Simulation summary

Within hybrid DFT (HSE06), a neutral Al vacancy defect (Vac_Al) (site 1 of 3) in Al3B3P4As2 (Cm, monoclinic) (48-atom cell) is found to have a calculated widest gap in the density of states around EF of 0.448 eV and a calculated E_gap (HOMO-LUMO) of 0.000 eV. Within DFT-PBEsol, an In dopant on a Fe site (In_Fe) (site 1 of 2) in Rb4K2Fe2O5 (Cm, monoclinic) (1 in 4) (remark: doubtful) is found to have a calculated widest gap in the density of states around EF of 0.439 eV. Within PBE0, an Ag dopant on a Sn site (Ag_Sn) in Ruddlesden-Popper Ba2SnO4 (I4/mmm, tetragonal) (1 in 5) is found to have a calculated widest gap in the density of states around EF of 2.344 eV, a calculated E_gap (HOMO-LUMO) of 2.025 eV, a net spin magnetisation per cell of 1 μ_B and a maximum site-projected spin moment of 0.359 μ_B. K2Y4Cu4Se9 (C2/m, monoclinic) was studied in optB86b-vdW, where its calculated widest gap in the density of states around EF equals 0.703 eV and its calculated E_gap (HOMO-LUMO) equals 0.703 eV. Pb substituting for Al (3-fold site) in YAl3C3 (P63/mmc) (1 in 18) was studied in DFT (r2SCAN), where its calculated widest gap in the density of states around EF equals 0.209 eV and its calculated E_gap (HOMO-LUMO) equals 0.000 eV. Within mTASK, Cu2CdGeTe4 (I-42m, tetragonal) is found to have a calculated widest gap in the density of states around EF of 0.574 eV and a calculated E_gap (HOMO-LUMO) of 0.409 eV. A neutral Bi vacancy in NaSc2BiO6 (R3) (40-atom cell) was studied in hybrid DFT (HSE06) (remark: doubtful), where its calculated widest gap in the density of states around EF equals 1.595 eV. A Tl dopant on an Al site (Tl_Al) in MgTiIrAl (F-43m, cubic) (12.5% Tl) was studied in hybrid DFT (HSE06), where its calculated widest gap in the density of states around EF equals 1.523 eV and its calculated E_gap (HOMO-LUMO) equals 1.523 eV. A neutral Al antisite on the Y site (Al_Y) (site 2 of 2) in Y2Sc3AlN6 (Pm, monoclinic) (24-atom cell) was studied in mBEEF, where its calculated widest gap in the density of states around EF equals 1.176 eV and its calculated E_gap (HOMO-LUMO) equals 1.176 eV. Within hybrid DFT (HSE06), a Br dopant on a Cl site (Br_Cl) (site 2 of 2) in TlCdCl3 (Imma, orthorhombic) (1 in 18) is found to have a calculated widest gap in the density of states around EF of 3.308 eV and a calculated E_gap (HOMO-LUMO) of 3.308 eV. Within r2SCAN+D4, HgZn7Se8 (Pm, monoclinic) is found to have a calculated widest gap in the density of states around EF of 1.251 eV and a calculated E_gap (HOMO-LUMO) of 1.251 eV. Within r2SCAN+D3(BJ), a neutral N vacancy (site 2 of 7) in Sc4In2AlN7 (Imm2) (28-atom cell) (remark: doubtful: the moment doesn't fit the electron count, so bands are partly filled on this k-mesh) is found to have a calculated widest gap in the density of states around EF of 1.012 eV and a calculated E_gap (HOMO-LUMO) of 0.000 eV. Zn4Se3Te (Pmm2, orthorhombic) was studied in evGW0@PBEsol, where its calculated widest gap in the density of states around EF equals 2.093 eV and its calculated E_gap (HOMO-LUMO) equals 2.093 eV. As measured, undoped MgB7 (Imma) has a band gap of 1.9 eV (single crystal, UV-vis spectroscopy). Within BEEF-vdW, a Ge dopant on a B site (Ge_B) (site 5 of 5) in MgB7 (Imma, orthorhombic) (1 in 56) is found to have a calculated widest gap in the density of states around EF of 1.316 eV and a calculated E_gap (HOMO-LUMO) of 0.000 eV. Experimentally, undoped Mg2SiO4 (forsterite, Pnma) has a band gap of 8.7 eV (300 K, normal-incidence specular reflectance). Within DFT-PBEsol, Na substituting for Mg (site 1 of 3) in wadsleyite (Mg2SiO4) (Imma) (1 in 8) is found to have a calculated widest gap in the density of states around EF of 4.822 eV and a calculated E_gap (HOMO-LUMO) of 0.000 eV. Within MS0, a Se dopant on a S site (Se_S) (site 1 of 2) in Cs2Ni3S4 (P63/mmc, hexagonal) (1 in 16) is found to have a calculated widest gap in the density of states around EF of 1.383 eV and a calculated E_gap (HOMO-LUMO) of 1.383 eV. Within DD-RSH-CAM, an Al dopant on a Mn site (Al_Mn) in LiMnPO4 (Cmcm, orthorhombic) (1 in 4) (remark: not the ground state; doubtful: the moment doesn't fit the electron count, so bands are partly filled on this k-mesh) is found to have a calculated widest gap in the density of states around EF of 5.831 eV, a calculated E_gap (HOMO-LUMO) of 0.000 eV, a net spin magnetisation per cell of 14.5 μ_B and a maximum site-projected spin moment of 4.458 μ_B. Within DFT (r2SCAN), a B dopant on an Al site (B_Al) (site 1 of 5) in InGa2Al5As8 (Cm, monoclinic) (1 in 10) is found to have a calculated widest gap in the density of states around EF of 1.040 eV and a calculated E_gap (HOMO-LUMO) of 1.040 eV. A Cl dopant on an O site (Cl_O) (next to 1 H and 1 Se) in KHSeO3 (P-1, triclinic) (1 in 12) was studied in HSEsol, where its calculated widest gap in the density of states around EF equals 2.363 eV, its calculated E_gap (HOMO-LUMO) equals 2.363 eV, its net spin magnetisation per cell equals 1 μ_B and its maximum site-projected spin moment equals 0.258 μ_B. An As dopant on a S site (As_S) (site 3 of 4) in BaAl4S7 (Pmn21, orthorhombic) (1 in 14) was studied in HLE17 (remark: doubtful), where its calculated widest gap in the density of states around EF equals 1.621 eV. A neutral N vacancy defect (Vac_N) (site 2 of 4) in Ba2NbN3 (C2/c, monoclinic) (24-atom cell) was studied in DFT-PBEsol (remark: doubtful), where its calculated widest gap in the density of states around EF equals 0.700 eV. When undoped Cu2ZnGeS4 (orthorhombic, Pmn21) is measured, the band gap is 2.1 eV. Within AK13, a Sn dopant on a Ge site (Sn_Ge) in orthorhombic Cu2ZnGeS4 (1 in 4) is found to have a calculated widest gap in the density of states around EF of 1.074 eV and a calculated E_gap (HOMO-LUMO) of 1.074 eV. Within TASK, Sr3SSe2 (Immm, orthorhombic) is found to have a calculated widest gap in the density of states around EF of 3.771 eV and a calculated E_gap (HOMO-LUMO) of 3.771 eV. Within hybrid DFT (HSE06), pyrite-type PdN2 (Pa-3) is found to have a calculated widest gap in the density of states around EF of 0.923 eV and a calculated E_gap (HOMO-LUMO) of 0.923 eV. GaAl3N2P2 (Cm, monoclinic) was studied in hybrid DFT (HSE06), where its calculated widest gap in the density of states around EF equals 0.224 eV and its calculated E_gap (HOMO-LUMO) equals 0.224 eV. A W dopant on a Re site (W_Re) (7-fold site) in ReI3 (P21/m, monoclinic) (1 in 6) was studied in revTPSS, where its calculated widest gap in the density of states around EF equals 0.622 eV and its calculated E_gap (HOMO-LUMO) equals 0.114 eV. Within DFT-PBEsol, Pb substituting for Sb in Nb3Sb2Te5 (I-43m) (1 in 8) (remark: doubtful: the moment doesn't fit the electron count, so bands are partly filled on this k-mesh) is found to have a calculated widest gap in the density of states around EF of 0.653 eV and a calculated E_gap (HOMO-LUMO) of 0.000 eV. Experiment gives undoped LiNbO3 (phase not stated) a band gap of 4.19 eV (6 K, indirect, optical absorption). A Sc dopant on a Nb site (Sc_Nb) in ilmenite-type LiNbO3 (1 in 8) was studied in hybrid DFT (HSE06), where its calculated widest gap in the density of states around EF equals 3.522 eV, its calculated E_gap (HOMO-LUMO) equals 0.587 eV, its net spin magnetisation per cell equals 2 μ_B and its maximum site-projected spin moment equals 0.580 μ_B. Within rVV10, a neutral Ge vacancy defect (Vac_Ge) (site 6 of 6) in Sn2Ge6Se7Te (Pm, monoclinic) (32-atom cell) is found to have a calculated widest gap in the density of states around EF of 0.368 eV and a calculated E_gap (HOMO-LUMO) of 0.000 eV. GeSiO4 (I-4, tetragonal) was studied in DD-RSH-CAM, where its calculated widest gap in the density of states around EF equals 10.08 eV and its calculated E_gap (HOMO-LUMO) equals 10.08 eV. A neutral Zn vacancy defect (Vac_Zn) in CdHgZn2Se4 (Pmm2, orthorhombic) (32-atom cell) was studied in DFT (r2SCAN), where its calculated widest gap in the density of states around EF equals 0.966 eV and its calculated E_gap (HOMO-LUMO) equals 0.000 eV. Li8N2Te (I41md, tetragonal) was studied in optB88-vdW, where its calculated widest gap in the density of states around EF equals 2.568 eV and its calculated E_gap (HOMO-LUMO) equals 2.568 eV.